Computed values

We ran r2SCAN+rVV10 on Sn₃TeSe₅ (space group R3) (ε_biax = -0.75% in the (0001) plane) and found that its computed bandgap is 0.59 eV.

When two-layer pseudowollastonite (CaSiO₃) (space group C2/c) (ε_biax = +1% in the (001) plane) is calculated with GW (G₀W₀@r2SCAN), the computed bandgap is 7.40 eV.

When NiAs-type PtSn (space group P6₃/mmc) (ε_biax = +0.8% in the (112̄0) plane) is calculated with r2SCAN, the computed bandgap is 0.00 eV. In experiments on unstrained PtSn (B8_1, P63/mmc), the band gap is 0 eV (a metal, no gap).

We ran HLE17 on zircon (ZrSiO₄) and found that its computed bandgap is 4.89 eV. Measurements on ZrSiO4 (I41/amd) find a band gap of 7.1 eV (estimate from synchrotron-excited luminescence spectra).

We ran BEEF-vdW on Zn2OS (space group I-42d) (-3.6% biaxial strain in the (100) plane, other dimensions held) and found that its computed bandgap is 1.44 eV. Experimentally, ZnO0.5S0.5 (alloy) has a band gap of 2.6 eV (film).

We ran PBEsol on PtSn₃S₇Se (space group R3m) and found that its computed bandgap is 0.70 eV.

We ran HSE06 on Sn₃Ge₈Si (space group P3m1) (+2.25% [112̄0]/[0001] shear strain) and found that its computed bandgap is 0.00 eV.

We ran rev-vdW-DF2 on Ag5Al (space group P-62m) and found that its computed bandgap is 0.00 eV.

We ran HSE06 on B2 CoGa (space group Pm-3m) (+2% uniaxial strain along [001]) and found that its computed bandgap is 0.00 eV.

We ran HSE06 on InSbO₄ (space group F4̄3m) and found that its computed bandgap is 3.69 eV.

We ran sX-LDA on rock-salt GaN (+2% uniaxial deformation along [001]) and found that its computed bandgap is 1.47 eV. Measurements on unstrained GaN (hexagonal) find a band gap of 3.4 eV (298 K, direct, approximate).

We ran vdW-DF-cx on ZrTa₂C (space group C2/m) and found that its computed bandgap is 0.00 eV.

We ran r2SCAN on TiCoNiAl3 (space group I4/mmm) and found that its computed bandgap is 0.00 eV.

When MgSc₃Pd₂ (space group P4/mmm) is calculated with HISS, the computed bandgap is 0.00 eV.

We ran HSE06 on Ga₃NSb₂ (space group Cm) and found that its computed bandgap is 0.00 eV.

We ran AM05 on CaSc2O4 (space group Fd-3m) and found that its computed bandgap is 3.72 eV.

We ran r2SCAN on BaPb₂SnTe₄ (space group P4/mmm) and found that its computed bandgap is 0.89 eV.

We ran HSE06 on Rb₃WO₃F₃ (space group R3) and found that its computed bandgap is 6.16 eV.

We ran r2SCAN+rVV10 on Y₄RuCu₃ (space group P4/mmm) and found that its computed bandgap is 0.00 eV.

When Ag₃NO₃S (space group R3c) is calculated with r2SCAN, the computed bandgap is 1.80 eV.

When W₃Al₂ (space group P4/mbm) is calculated with PBEsol, the computed bandgap is 0.00 eV.

We ran MS-B86bl on GaAl2P3 (space group I-4m2) (+2% biaxial strain in the (001) plane, other dimensions held) and found that its computed bandgap is 1.88 eV.

When 3R-GaSe is calculated with PBE0, the computed bandgap is 2.52 eV. Experiment gives it a band gap of 2.0 eV.

When Na₂CuAsS₄ (space group I4̄2m) (in the unit cell of Na₂CuSbS₄) is calculated with WC, the computed bandgap is 0.77 eV.